According to MACE-MPA-0 (machine-learned potential), MgZnAl4O8 (F-43m, #216) has a speed of sound (shear waves, polycrystal) of 4.991 km s⁻¹ and a Debye characteristic temperature from elastic data of 775.5 K.

According to DFT-PBE, orthorhombic CoTe2 (Pnnm, #58) (remark: doubtful) has a net spin moment of 0.2 Bohr magnetons per atom.

According to DFT-PBEsol, the (010) ordered Ge0.5Si0.5O2 surface (Cmmm, #65) (6.1 Å film) has an ionization energy of 8.0 eV.

According to HSE06@PBE, a sheet of 2H-WS2 (P63/mmc) (1 layer) has a calculated E_gap of 2.4 eV. In the lab, WS2 (single layer 1H, P63/mmc) shows a band gap of 2.4 eV (monolayer, film).

At the DFT-PBE level, rock-salt RbF (Fm-3m) shows an atomic volume of 24 Å^3/atom. Measurements on it find a volume of 22.43 Å³/atom (diffraction).

According to PBE+D3, the (110) AgCuZn2 surface (P4/mmm, #123) (4.3 Å film) (remark: doubtful) has a D(E) averaged from about 0.2 eV below to about 0.2 eV above EF of 0.366 states/eV per atom.

According to SevenNet-l3i5+D3(BJ) (machine-learned potential), Li9BiSb2 (Immm, #71) has a speed of sound (shear waves, polycrystal) of 2.172 km s⁻¹ and a Debye characteristic temperature from elastic data of 281.9 K.

At the PBE+D3(BJ) level, Te on the Se site (TeSe) (site 3 of 3) in ordered WS0.5Se1.5 (P-6m2, #187) (1 in 18) shows a substitution energy of 0.9 eV.

At the MACE-MPA-0 (machine-learned potential) level, ordered Mg0.25Cd0.75O (Pm-3m, #221) shows a maximum zone-centre phonon frequency ω_max of the modelled cell of 410.7 cm^-1.

At the PBE+D3(BJ) level, a 2D sheet of 3R-TaSe2 (R3m, #160) (2 layers) shows a cleavage energy Ecl of 0.6 J m-2.

According to DFT-r2SCAN, P on the S site (PS) in K2S (Fm-3m, #225) (1 in 8) has a net spin magnetic moment per cell of 1.001 Bohr magnetons and a maximum site-projected spin moment of 0.346 Bohr magnetons.

According to DFT-r2SCAN, the (110) NbRu2Ti surface (Fm-3m, #225) (6.6 Å film) has a calculated E_gap of 0.0 eV.

According to DFT-PBEsol, the (010) surface of CuGaSSe (Cc) (15.4 Å film) has a conduction band minimum below the vacuum level of 4.3 eV.

According to AM05, Li on the Cu site (LiCu) in NaCu2 (Fd-3m, #227) (1 in 16) has a D(E) averaged from about 0.4 eV below to about 0.4 eV above EF of 0.277 states/eV per atom.

At the r2SCAN+D4 level, CdMgZn4Se6 (P3m1, #156) shows an effective mass of electrons of 0.14 m₀.

At the LAK level, a 2D sheet of Si3H (P-3m1, #164) (1 layer) shows a calculated E_gap of 1.5 eV.